Computed values

TiSiO4 (titanium orthosilicate) (space group P2), neutral Ti vacancy (site 2 of 3), 36-atom supercell by AM05 -> total spin magnetic moment of the cell 2 Bohr magnetons, max. atomic spin moment ms 0.481 Bohr magnetons
MgCdZnO3 (space group P3m1) by PBE -> Hill-averaged shear modulus GH 58.02 GPa, Young's modulus (Voigt–Reuss–Hill average) 153.5 GPa, elastic stiffness coefficient c11 228.4 GPa, elastic stiffness coefficient c12 106.1 GPa, elastic stiffness coefficient c13 91.71 GPa
InAl2N3 (space group Cmc21) by MACE-MPA-0 (machine-learned potential) -> B0 168 GPa
C3Si5(11-20) slab (space group R3m), 6.4 Å thin film by MACE-MPA-0 (machine-learned potential) -> surface formation energy 1.28 J/m²
AlTaO4 (space group C2/m), (001) surface, 18.6 Å film by SevenNet-0 (machine-learned potential) -> surface formation energy 0.68 J/m²
Ga3PAs2 (space group P3m1), Be substituting for Ga (next to 3 As and 1 P), 1 in 12 by PET-OMat-S (machine-learned potential) -> substitution energy E_sub 0.37 eV
beta-disilver telluride(001) slab, 11.4 Å thin film by optB88-vdW (remark: doubtful: it includes the strain energy of another functional's geometry) -> surface formation energy 0.62 J/m²
Bi2Te3 (dibismuth tritelluride), P dopant on a Te site (6-fold site) in a sheet, 1 of 21 replaced by WC -> vacuum work function 5.41 eV
1T-HfSe2 (space group P-3m1) by PBE -> calculated band-gap energy 0.27 eV; vs lab value: band gap = 1.13 eV (n-type)
AlHfN2F(11-20) slab (space group P-6m2), 8.3 Å thin film by PBE0@PBE -> calculated Eg^dir 2.375 eV
Bi6Sb2AsPO8Cl2 (space group P1) by PBE -> formation energy -0.94 eV atom⁻¹
Cs3As2I9 (space group P-3m1) by PBE (remark: doubtful) -> direction-averaged hole mass mh (harmonic mean) 1.011 m0
Ta2NbWO8 (space group Pmmm) by PBE -> DOS near EF (about ±0.4 eV) 0.430 states/eV per atom
Ga3Te2Se (space group Cm), ultrathin sheet, layer count 2 by PET-MAD-S 1.6+D3(BJ) (machine-learned potential) -> energy of cleavage 0.27 J/m²
Ga3AlAs4 (space group Amm2), neutral As-on-Ga antisite (site 1 of 2), 32-atom cell, from the pure elements by PBE+D3(BJ) (remark: doubtful: it includes the strain energy of another functional's geometry) -> defect formation energy 1.87 eV
C (carbon) (space group R-3m), ultrathin sheet, number of layers: 1 by LDA (remark: doubtful) -> vacuum work function 4.65 eV; vs lab value: C (graphene, P63/mmc): work function = 4.39 eV (monolayer, threshold X-PEEM)